First-principles data

PET-OMat-S (machine-learned potential) predicts that tetragonal V8Au in I4/mmm has a c44 of 52.31 GPa, a ν (Hill average) of 0.368, a polycrystalline longitudinal sound velocity of 5.569 km s⁻¹, a shear sound speed (polycrystalline) of 2.544 km s⁻¹ and an elastic Debye temperature θ_D of 354.8 K.

r2SCAN+rVV10 predicts that hexagonal TaRh3 in P63/mmc has a calculated E_g of 0.0 eV.

MACE-MPA-0+D3(BJ) (machine-learned potential) predicts that rhombohedral BaSr3O3 in R3m has a modulus of rigidity (Hill average) of 11.07 GPa, an E_VRH of 29.19 GPa, a maximum phonon frequency at Γ (simulation cell) of 334.5 cm-1, a mixing enthalpy with respect to P-43m Ba4O3 and P-43m Sr4O3 of 2.195 meV per atom, a ν (Hill average) of 0.318 and a polycrystalline longitudinal sound velocity of 3.299 km s⁻¹.

r2SCAN+D3(BJ) predicts that β-gallium selenide (-1% isotropic strain within the (10-10) plane) (remark: without LO-TO splitting) has an ω_max(Γ) of 313 cm-1. When unstrained GaSe (hexagonal layered (beta), P63/mmc) is measured, the highest zone-centre phonon is 306.4 cm⁻¹ (single crystal, Raman scattering).

r2SCAN predicts that tetragonal AlB4P4Sb in I-4 has a formation energy of -0.2 eV per atom.

DD-r2SCANH gives CaZn2SO6 in R-3 a calculated E_g of 6.1 eV.

RS-DDH+SOC gives orthorhombic CsNa2H3 in Immm a calculated direct band gap of 5.630 eV.

r2SCAN-L gives B2 NiMn in Pm-3m a cell volume per atom of 12 A^3/atom. Experiment gives it a volume of 13.23 Å³/atom (diffraction).

PBEsol gives monoclinic PbCd3Zn2Se6 in Cm a formation energy of -0.5 eV per atom.

PBEsol gives tetragonal PtRhCuAl in P42/mmc a c33 of 289.4 GPa, a c44 of 125.7 GPa, a ν (Hill average) of 0.338, a polycrystalline longitudinal sound velocity of 5.154 km s⁻¹, a shear sound speed (polycrystalline) of 2.551 km s⁻¹ and an elastic Debye temperature θ_D of 361.0 K.

PET-MAD-S 1.6 (machine-learned potential) predicts that monoclinic Cu2Ga2Te3S in C2 has a shear sound speed (polycrystalline) of 2.187 km s⁻¹ and an elastic Debye temperature θ_D of 248.7 K.

HSE12 gives Ga4AlN4As in I-4m2 (at 20 GPa) a cell volume per atom of 12 A^3/atom.

mBJ predicts that tetragonal Ga2AlP2Sb in I-4m2 has a hole effective mass (harmonic mean over directions) of 0.261 m_e.

PET-MAD-S 1.6 (machine-learned potential) predicts that rhombohedral LiZnSH in R-3m has a modulus of rigidity (Hill average) of 23.89 GPa, an E_VRH of 60.34 GPa, a c11 of 93.40 GPa, a c12 of 36.75 GPa, a c13 of 25.59 GPa and a c33 of 46.76 GPa.

PBEsol predicts that rhombohedral Y6WO12 in R-3 (-1.5% isotropic strain within the (11-20) plane) has an energy difference ΔE with respect to the unstrained lattice of 4.904 meV per atom and a mean biaxial stress (tension positive) of -4.019 GPa.

DSH+SOC gives rhombohedral Ba3As2O8 in R-3m a calculated E_g of 8.2 eV.